DFT results

According to r2SCAN, SrHgPb (#186) has a bulk modulus K of 38 GPa.
At the r2SCAN level, BaU2O7 (I41/amd) shows a bulk modulus K of 80 GPa.
At the r2SCAN+rVV10 level, Hg3Au2S4 (#50) shows a bulk modulus K of 31 GPa.
According to r2SCAN, Ni3Ga4 (#123) has a bulk modulus K of 150 GPa.
According to PBE, NaI (#186) has a bulk modulus K of 10 GPa. In experiments on NaI (Fm-3m), the bulk modulus is 16.1 GPa (295 K, average of room-temperature measurements in Landolt-Börnstein).
According to r2SCAN, cubic perovskite BaSiO3 (Pm-3m) has a bulk modulus K of 205 GPa.
At the r2SCAN level, Nb3N5 (#62) shows a bulk modulus K of 298 GPa.
According to r2SCAN, GdCuS2 (#14) has a bulk modulus K of 84 GPa.
At the r2SCAN level, CoFeSe4 (#10) shows a bulk modulus K of 109 GPa.
According to r2SCAN+rVV10, RbTlSn2F6 (#1) has a bulk modulus K of 20 GPa.
At the r2SCAN+U level, R-MnO2 shows a bulk modulus K of 148 GPa. Experimentally, MnO2 (phase not stated) has a bulk modulus of 340 GPa (polycrystal, adiabatic, Birch-Murnaghan fit, initial density 4.31 g/cm3, shock-wave Hugoniot).
According to r2SCAN, Fe3Ni3Ge2 (R3m) has a bulk modulus K of 187 GPa.
According to r2SCAN, RbFe4Ni3As2 (#166) has a bulk modulus K of 77 GPa.
According to r2SCAN, LiBiPd2O4 (#129) has a bulk modulus K of 84 GPa.
According to PBE, BeB5P3 (P-42m) has a bulk modulus K of 169 GPa.
At the r2SCAN+rVV10 level, Rb2ThCl6 (#225) shows a bulk modulus K of 16 GPa.